formula; symmetry; system; experiment; theory; remark; result
KRb2CuO2; I4/mmm; -; -; HSE06; -; computed smallest direct gap 2.560 eV
HfTiSe2Te2; P3m1; -; -; r2SCAN+D3(BJ); -; lowest optical phonon at the zone centre (negative if imaginary) 23.02 cm⁻¹
K2HgSiSe4; I-42m; -; -; PBEsol; -; "hole mass (harmonic mean over directions) 1.020 m_e; shear modulus (Hill average) 11.27 GPa; Young's modulus (Hill average) 29.20 GPa; elastic constant C11 39.33 GPa; elastic constant C12 14.32 GPa"
α-quartz germanium dioxide; P3121; -; formation enthalpy = -131.7 kcal/mol, or -1.904 eV/atom (quartz type); LDA; doubtful: it includes the strain energy of another functional's geometry; formation energy -1.8 eV/atom
Sc3CuIn2Al3; P-62m; -; -; PBEsol; -; bulk modulus 87 GPa
Al4Sb3As; P-43m; -; -; PBEsol; -; "Vickers hardness (empirical estimate) 4.687 GPa; longitudinal speed of sound in a polycrystal 4.887 km/s; transverse speed of sound in a polycrystal 2.739 km/s; elastic Debye temperature 300.7 K"
GaPTe3Se; P1; -; -; PBEsol; -; volume 29 Å³/atom
Ca3La3AlGa2Si3; C2; -; -; WC; doubtful: it includes the strain energy of another functional's geometry; formation energy -0.6 eV/atom
SiGeS4; P21; -; -; HSE06+D3(BJ); -; computed band gap 3.6 eV
Y2InN; R-3m; -; -; SevenNet-l3i5 (machine-learned potential); -; volume 21 Å³/atom
Cs2Y2MgZnSe6; Amm2; -; -; vdW-DF3-opt2; -; "hole mass (harmonic mean over directions) 0.512 m_e; energy of mixing from CsYZnSe3 and CsYMgSe3 in the Cmcm structure 0.657 meV/atom"
InAl3N4; P3m1; uniaxially strained by +3% along [0001], zero transverse strain; -; r2SCANh; -; computed band gap 2.2 eV
ZrAs2O6F2; P-3m1; under an applied pressure of 4 GPa; -; TASK; -; computed smallest direct gap 5.380 eV
CsIrS2; R-3m; -; -; PBEsol; -; "lowest optical phonon at the zone centre (negative if imaginary) 65.26 cm⁻¹; mean electronic relative permittivity 9.811; long-wavelength refractive index (mean over directions) 3.132"
Ti8Al2BiSb; P-1; -; -; r2SCAN; -; volume 18 Å³/atom
SrHg2In2; I4/mmm; on the lattice of SrHg2Al2; -; r2SCAN; -; lowest optical phonon at the zone centre (negative if imaginary) 41.24 cm⁻¹
Mg2SnSiN4; I-42m; -4.5% uniaxial strain along [100], other dimensions held; -; PBEsol; -; static dielectric constant 9
Sn7Si9; R3m; -; -; r2SCAN; -; formation energy 0.2 eV/atom
SnSiGe2; P3m1; +4.5% uniaxial strain along [1-100], other dimensions held; -; PET-OMat-S (machine-learned potential); -; "energy relative to the unstrained cell 15.70 meV/atom; uniaxial stress, positive in tension 4.212 GPa"
alpha-tungsten diphosphide; -; -; volume = 14.60 Å³/atom (diffraction); PBEsol; -; volume 14 Å³/atom
GeSi2; Imma; -; -; HSE06; -; computed band gap 1.0 eV
La2SnN; R-3m; on the lattice of Y2SnN; -; r2SCAN; doubtful; "Drude plasma energy (along c) 2.393 eV; resistivity times mean free path, ρλ (along c) 33.75 10⁻¹⁶ Ω m²"
ScAlPAs; R3m; +1% biaxial strain parallel to (11-20), zero out-of-plane strain; -; PET-MAD-S 1.6 (machine-learned potential); -; "energy relative to the unstrained cell 2.371 meV/atom; mean in-plane stress, positive in tension 1.541 GPa"
NdInOSe2; P4/nmm; -; -; HSE06; -; "density of states within about 0.2 eV of the Fermi level 0.648 states/eV per atom; spin polarisation near the Fermi level 100 %; largest spin moment on one atom 2.916 μB"
Cd3Zn3S5Se; P3m1; -; -; PBEsol; -; "hole mass (harmonic mean over directions) 0.338 m_e; shear modulus (Hill average) 22.69 GPa; Young's modulus (Hill average) 61.06 GPa; elastic constant C11 95.12 GPa; elastic constant C12 51.25 GPa"
Ca10CuAg; I4/mmm; under biaxial strain of +2.4% in the (110) plane; -; LDA; -; volume 35 Å³/atom
Sn2GeSiO6; R3; -; -; r2SCAN+rVV10; -; volume 14 Å³/atom
GeSn5C2; R3m; -; -; PET-MAD-S 1.6 (machine-learned potential); -; volume 22 Å³/atom
YTi2Al6; P6/mmm; -; -; PBEsol; without LO-TO splitting; highest zone-center phonon frequency 462 cm-1
HfZrLi2; P4mm; -; -; r2SCAN; -; volume 22 Å³/atom
Y3InN; Pm-3m; +1.5% biaxial strain in the (001) plane; -; r2SCAN; -; "density 5.770 g/cm³; mean distance to the nearest neighbour 2.615 Å; shortest distance from Y to its first shell of neighbours 2.388 Å; longest distance from Y to its first shell of neighbours 2.441 Å; strain normal to the (001) plane -0.706 %"
CaRuSn; P4/nmm; -; -; HSE06; -; lowest optical phonon at the zone centre (negative if imaginary) 107.7 cm⁻¹